Simulation summary

Task: estimate the r2SCAN result for Co6Sn2B (Fm-3m, #225).
Answer: elastic constant C11 209 GPa, elastic constant C12 146 GPa and elastic constant C44 92.0 GPa

Task: estimate the r2SCAN result for Sm2CF2 (P-3m1, #164).
Answer: EFG tensor eigenvalue Vzz for C -0.041 ×10²¹ V/m², asymmetry parameter η of the C EFG tensor 0.00, EFG tensor eigenvalue Vzz for F 0.38 ×10²¹ V/m² and asymmetry parameter η of the F EFG tensor 0.00

Q: What does r²SCAN shifted to the HSE06 gap give for LiSr2TcN4 (P21/m)?
A: The calculated energy difference ΔE (absorption onset minus band gap) is 0.42 eV, the photon energy at which the direct absorption coefficient reaches 10 μm⁻¹ is 3.40 eV, the α_direct at λ = 589 nm is 0.00 per μm and the ideal solar cell efficiency for a 0.5 μm thick absorber with direct absorption only is 7.2 %.

Q: What does r2SCAN give for La2In3Sn3 (Pmmm, #47)?
A: The σ_abs/V for a small spherical nanoparticle in water at λ = 400–700 nm is 15 μm²/μm³ and the σ_abs/V for a small spherical nanoparticle in water at λ = 700–1350 nm is 3.2 μm²/μm³.

Task: estimate the r2SCAN result for LiAl2PN4 (I-42m, #121).
Answer: effective hole mass parallel to the ab plane 1.6 m0 and c-axis hole effective mass 2.2 m0

Q: What does r²SCAN+rVV10 give for Ta2Se9 (P-1, #2)?
A: The elastic constant C44 is 18.2 GPa, the elastic constant C55 is 14.1 GPa, the elastic constant C66 is 14.4 GPa, the elastic constant C14 is 4.7 GPa, the elastic constant C15 is 10.3 GPa and the elastic constant C16 is 8.1 GPa.

Task: estimate the r2SCAN result for ScZr6Rh2 (C2/m, #12).
Answer: elastic constant C11 170 GPa, elastic constant C12 76.7 GPa, elastic constant C13 60.0 GPa, elastic constant C22 156 GPa, elastic constant C23 70.1 GPa and elastic constant C33 161 GPa

Q: What does r2SCAN give for BaAu6Ga2Ge2 (P-1)?
A: The imaginary part of the interband dielectric function at 0.5 eV is 57, the imaginary part of the interband dielectric function at 0.75 eV is 41, the imaginary part of the interband dielectric function at 1 eV is 38, the imaginary part of the interband dielectric function at 1.25 eV is 30, the imaginary part of the interband dielectric function at 1.5 eV is 28 and the imaginary part of the interband dielectric function at 2 eV is 19.

Q: What does r2SCAN give for TiNb6Mo5 (Cmmm)?
A: The Drude plasma frequency is 5.37 eV, the Fermi-surface rms average of vF is 4.45 ×10⁵ m/s, the electrical resistivity times electron MFP is 8.52 ×10⁻¹⁶ Ω m², the minimum plasma frequency is 4.46 eV, the maximum plasma frequency is 6.54 eV and the resistivity scaling figure of merit ρλ for the best axis is 6.15 ×10⁻¹⁶ Ω m².

Q: What does r²SCAN+rVV10 give for C5H5CoN5O3 (P-1, #2)?
A: The energy above the ground-state hull is 248 meV/atom, the atomisation energy per atom is 4.90 eV/atom and the ρ_calc is 2.23 g/cc.

Q: What does r2SCAN give for the 237Np Mössbauer spectrum of K4Np3MoO12 (C2/m, #12)?
A: The site-averaged isomer shift δIS (rel. to NpAl2) is -51 mm/s.

Q: What does r²SCAN+rVV10 give for Sn4TeSe3 (Pm)?
A: The cell volume per atom is 28.6 Å^3/atom.

Q: What does r²SCAN+rVV10 give for germanium(II) sulfide (P4/m, #83)?
A: The cell volume per atom is 25.1 Å^3/atom.
In the lab, GeS (Pnma) shows a volume of 20.54 Å³/atom (diffraction).

Q: What does r²SCAN+rVV10 shifted to the HSE06 gap give for KMgSbTe3 (P21/m, #11)?
A: The n (λ = 589 nm, E at 5° to c) is 3.30, the n (λ = 589 nm, E nearly ⊥ bc) is 4.11 and the index of refraction for b-polarized light (589 nm) is 5.43.

Q: What does r2SCAN give for MoAlB4 (Immm, #71)?
A: The DOS at the Fermi level is 0.27 per eV per atom.

Q: What does r2SCAN give for BiIrO4 (C2/c, #15)?
A: The Bader partial charge averaged over Bi sites is 1.99 e, the Bader partial charge averaged over Ir sites is 2.08 e and the Bader partial charge averaged over O sites is -1.02 e.

Q: What does r2SCAN give for Y3Sc2Ge3 (P63/mcm, #193)?
A: The magnetic polarization J is 0.045 T and the spin polarization of the density of states at the Fermi level is 19 %.

Q: What does r2SCAN give for Fr2RbSiF7 (Cmmm, #65)?
A: The occupation n_4p per Rb atom is 6.0, the barycentre of the filled part of the Rb 4p band referenced to the valence band edge Ev is -8.62 eV, the occupation n_3p per Si atom is 0.6, the barycentre of the filled part of the Si 3p band referenced to the valence band edge Ev is -5.55 eV, the occupation n_2p per F atom is 5.7 and the barycentre of the filled part of the F 2p band referenced to the valence band edge Ev is -3.07 eV.

Q: What does r2SCAN give for ScZr2ZnO (P4/mmm, #123)?
A: The average QTAIM atomic volume of Sc is 12.1 Å^3, the average QTAIM atomic volume of Zr is 18.3 Å^3, the average QTAIM atomic volume of Zn is 25.4 Å^3 and the average QTAIM atomic volume of O is 10.4 Å^3.

Task: estimate the r²SCAN+rVV10 result for C13H12BrF3O2 (P21, #4).
Answer: EFG tensor eigenvalue Vzz for Br 73.2 ×10²¹ V/m², asymmetry parameter η of the Br EFG tensor 0.15, magnitude of e²qQ/h at the Br site 547 MHz and maximum bromine nuclear quadrupole resonance (NQR) frequency 274 MHz

Task: estimate the r2SCAN result for La2Au3GaGe4 (P-4m2, #115).
Answer: ρ_calc 9.69 g/cc

Task: estimate the r2SCAN result for Nb4Mo5 (P-3m1, #164) (remark: metallic, and in good metals electrons carry most of the heat).
Answer: ratio of bulk to shear moduli (K/G) 2.47, longitudinal acoustic velocity 6.11 km/s, transverse speed of sound 3.13 km/s, vm 3.51 km/s, Debye temperature θD 409 K and glass limit of κ_lat 1.1 W/m·K

Task: estimate the r2SCAN result for Ba2Ag3ZnGa4 (P-4m2, #115).
Answer: lightness in the CIE L*a*b* color space 85, a* value -4, CIE 1976 b* coordinate 9 and CIELAB chroma 10

Task: estimate the r2SCAN result for ordered Mg2RuGe0.5Si0.5 (P-6m2, #187).
Answer: Drude plasma frequency 5.07 eV, Fermi-surface rms average of vF 5.54 ×10⁵ m/s, electrical resistivity times electron MFP 11.8 ×10⁻¹⁶ Ω m², minimum plasma frequency 3.16 eV, maximum plasma frequency 5.80 eV and resistivity scaling figure of merit ρλ for the best axis 10.2 ×10⁻¹⁶ Ω m²